Simulation summary

Crystal; Symmetry; Case; lab value; Functional; Remark; Result
BaLa2Ir; R-3m, rhombohedral; -; -; PBEsol; -; "density of electronic states g(E) within roughly 0.2 eV on either side of the Fermi level 0.918 states/eV per atom; average band velocity magnitude at EF 3.130 10⁵ m/s; shear modulus (VRH average) 10.04 GPa; Hill-averaged Young's modulus 26.10 GPa; elastic stiffness c11 51.08 GPa; elastic stiffness c12 15.21 GPa"
CoPd; R-3m; at 9 GPa; Co0.5Pd0.5 (alloy, Fm-3m) at ambient pressure: ordered moment 1.97 μB (for Co, magnetic diffuse neutron scattering); PBEsol; -; "density of electronic states g(E) within roughly 0.2 eV on either side of the Fermi level 1.036 states/eV per atom; average band velocity magnitude at EF 3.714 10⁵ m/s; degree of spin polarisation around EF -72.66 %; maximum local spin moment 1.849 μ_B; magnetocrystalline anisotropy energy (positive for an easy axis) 0.133 meV atom⁻¹; MAE per unit volume (positive for easy-axis anisotropy) 1.736 MJ/m³"
Cu2CrGeSe4; I-42m, tetragonal; +3% biaxial strain in the (001) plane; -; BLYP; -; "density of electronic states g(E) within roughly 0.2 eV on either side of the Fermi level 0.346 states/eV per atom; degree of spin polarisation around EF 78.37 %; maximum local spin moment 3.816 μ_B"
CaIn2Sb; P4/mmm, tetragonal; at 1.5 GPa; -; HSE06; -; "density of electronic states g(E) within roughly 0.2 eV on either side of the Fermi level 0.420 states/eV per atom; average band velocity magnitude at EF 7.364 10⁵ m/s"
Hf2CoIn; P4/mmm, tetragonal; -; -; r2SCAN+SOC; -; "density of electronic states g(E) within roughly 0.2 eV on either side of the Fermi level 0.659 states/eV per atom; maximum local spin moment 1.474 μ_B; largest single-atom μ_orb (magnitude) 0.072 μ_B"
MoCo4Al5; P4/mmm, tetragonal; -; -; r²SCAN; -; density of electronic states g(E) within roughly 0.2 eV on either side of the Fermi level 0.567 states/eV per atom
HgGaSe2; I4/mcm, tetragonal; at 8 GPa; -; SCAN; -; density of electronic states g(E) within roughly 0.2 eV on either side of the Fermi level 0.389 states/eV per atom
Pt8Al; I4/mmm, tetragonal; -; -; SCAN; -; density of electronic states g(E) within roughly 0.2 eV on either side of the Fermi level 0.835 states/eV per atom
RhNi3Al4; P4/mmm, tetragonal; -; -; N12-SX; -; density of electronic states g(E) within roughly 0.2 eV on either side of the Fermi level 0.309 states/eV per atom
Ti2HfMoC4; C2/m, monoclinic; -; -; PBEsol; -; density of electronic states g(E) within roughly 0.2 eV on either side of the Fermi level 0.327 states/eV per atom
NpN; Fm-3m; -; ordered moment 1.4 μB (polycrystal, for Np); r²SCAN; -; "density of electronic states g(E) within roughly 0.2 eV on either side of the Fermi level 0.758 states/eV per atom; average band velocity magnitude at EF 2.674 10⁵ m/s; degree of spin polarisation around EF 54.26 %; maximum local spin moment 3.564 μ_B"
HfIr7; Fm-3m, cubic; -; -; MS2; -; density of electronic states g(E) within roughly 0.2 eV on either side of the Fermi level 0.723 states/eV per atom
ZrWGe; P4/nmm, tetragonal; -; -; HSE12; -; density of electronic states g(E) within roughly 0.2 eV on either side of the Fermi level 0.400 states/eV per atom
Ti2VSi3; Amm2, orthorhombic; +0.5% biaxial strain in the (010) plane; -; LAK; -; density of electronic states g(E) within roughly 0.2 eV on either side of the Fermi level 0.505 states/eV per atom
Ir2PtNi; P4/mmm, tetragonal; -; -; mBEEF; -; "density of electronic states g(E) within roughly 0.2 eV on either side of the Fermi level 1.068 states/eV per atom; average band velocity magnitude at EF 4.138 10⁵ m/s"
Ni3Sn4; C2/m, monoclinic; -1.2% uniaxial strain along [100]; -; r2SCAN+rVV10; doubtful: the average over energy may be far from the value at the Fermi level itself, and can even change the other way; density of electronic states g(E) within roughly 0.2 eV on either side of the Fermi level 0.387 states/eV per atom
Ti4CoAu; P4/mmm, tetragonal; -; -; PBEsol+SOC; -; "density of electronic states g(E) within roughly 0.2 eV on either side of the Fermi level 0.649 states/eV per atom; maximum local spin moment 0.536 μ_B; largest single-atom μ_orb (magnitude) 0.021 μ_B"
VGe2; P6222; +2.4% biaxial strain in the (11-20) plane; -; PBEsol; -; "density of electronic states g(E) within roughly 0.2 eV on either side of the Fermi level 0.675 states/eV per atom; ΔE vs. the undeformed cell 17.41 meV atom⁻¹; mean biaxial stress (tension positive) 7.737 GPa"
ZrNi4Zn2Ge; P4/mmm, tetragonal; -; -; vdW-DF3-opt1; -; density of electronic states g(E) within roughly 0.2 eV on either side of the Fermi level 0.585 states/eV per atom
D022 NbPd3; -; at 4 GPa; -; mBEEF; -; "density of electronic states g(E) within roughly 0.2 eV on either side of the Fermi level 0.424 states/eV per atom; average band velocity magnitude at EF 4.865 10⁵ m/s"
PbNiO3; Pm-3m, cubic; -; -; r²SCAN; doubtful; density of electronic states g(E) within roughly 0.2 eV on either side of the Fermi level 0.622 states/eV per atom
Ni5AgP; P4/mmm; -; -; r²SCAN; -; density of electronic states g(E) within roughly 0.2 eV on either side of the Fermi level 0.935 states/eV per atom
L12 PtCu3; -; +3% uniaxial strain along [110], other dimensions held; -; rVV10; -; "density of electronic states g(E) within roughly 0.2 eV on either side of the Fermi level 0.452 states/eV per atom; ΔE vs. the undeformed cell 8.171 meV atom⁻¹; σ_uniaxial (tensile > 0) 6.339 GPa"
PtAg2CuAl4; P3m1; -; -; r2SCAN-L; -; density of electronic states g(E) within roughly 0.2 eV on either side of the Fermi level 0.184 states/eV per atom